{"formula": "Fe2NiSi", "sg": "F-43m", "case": "at 20 GPa", "xc": "LDA", "computed band gap [eV]": 0.00}
{"formula": "TaCrN2", "sg": "P3m1", "case": "spins ferromagnetic", "xc": "LDA", "computed band gap [eV]": 0.00}
{"formula": "GaAlO3", "sg": "Cm", "case": "-1.6% biaxial strain in the (100) plane", "xc": "PBE0@PBE", "computed band gap [eV]": 5.95, "experiment": "GaAlO3 (alloy, R-3c): band gap 6.45 eV (film, XPS energy-loss onset)"}
{"formula": "ordered W0.5Mo0.5Se2", "sg": "P-6m2", "xc": "HSE03", "computed band gap [eV]": 1.13, "experiment": "W0.5Mo0.5Se2 (monolayer, P63/mmc): optical gap 1.65 eV (monolayer, 12 K, photoluminescence)"}
{"formula": "MnCoPd3Pt3", "sg": "Pmm2", "xc": "PBEsol", "computed band gap [eV]": 0.00}
{"formula": "NiC3N4", "sg": "I-42m", "case": "at 4 GPa", "xc": "PBE", "computed band gap [eV]": 0.00}
{"formula": "AlTaW2Mo4", "sg": "R-3m", "xc": "PBEsol", "computed band gap [eV]": 0.00}
{"formula": "HfTiSe4", "sg": "P21/m", "case": "P21/m order with 25% unlike pairs", "xc": "GW (G0W0@PBE)", "computed band gap [eV]": 0.90}
{"formula": "HfTi3O8", "sg": "Pm", "case": "+2% biaxial strain in the (001) plane", "xc": "GFN1-xTB (tight binding)", "remark": "doubtful: it relaxed to a cell whose proportions differ from the given one's by over 8%", "computed band gap [eV]": 1.98}
{"formula": "Ag5InAsO6", "sg": "P312", "case": "+1.5% biaxial strain in the (0001) plane", "xc": "LDA", "computed band gap [eV]": 0.00}
{"formula": "SnGeO3", "sg": "C2/c", "xc": "HSE06@PBE", "computed band gap [eV]": 2.30}
{"formula": "IrNbS4", "case": "free-standing 2D crystal, on the lattice of TaNbS4", "xc": "PW91", "remark": "doubtful: the gap is so narrow that the bands may be crossed or inverted", "computed band gap [eV]": 0.07}